DFT results

* triclinic RbTlSn₂Se₆ in No. 1: r²SCAN+rVV10 volume 31.6 Å³/atom
* monoclinic Sr₂CoRuO₆ in No. 12: r²SCAN+rVV10 volume 11.8 Å³/atom
* trigonal Co₃ZnH in No. 156: DFT (PBEsol) volume 9.2 Å³/atom
* monoclinic V₂PO₄N in No. 9: r²SCAN+rVV10 volume 10.9 Å³/atom
* perite (PbBiO₂Cl): HSE06+D3 volume 18.7 Å³/atom; vs expt.: volume 19.49 Å³/atom (diffraction)
* CsPb2CoO6 in P-31m: r²SCAN+rVV10 volume 18.9 Å³/atom
* tetragonal Ti₅Se₄ in No. 87: DFT (PBE) volume 18.3 Å³/atom
* monoclinic LaBiMn₂O₆ in No. 9: r²SCAN+U volume 12.1 Å³/atom
* trigonal Gd₃CNF₂ in No. 164: r²SCAN+rVV10 volume 15.7 Å³/atom
* hexagonal Mo₂ZnN in No. 194: r2SCAN meta-GGA volume 12.6 Å³/atom
* tetragonal NdMg₂Si₂ in No. 123: DFT (PBE) volume 21.1 Å³/atom
* orthorhombic Be₂ScF₇ in No. 65: DFT (PBE) volume 19.1 Å³/atom
* orthorhombic CoNi₃Ga in No. 65: r2SCAN meta-GGA volume 11.1 Å³/atom
* Cs2Te in P42/mnm: r2SCAN meta-GGA volume 73.4 Å³/atom
* Cu5As2 in Ibam: r2SCAN meta-GGA volume 13.4 Å³/atom; vs expt.: volume 13.57 Å³/atom (diffraction)
* Cs2NaYH6 in Fm-3m: r2SCAN meta-GGA volume 19.8 Å³/atom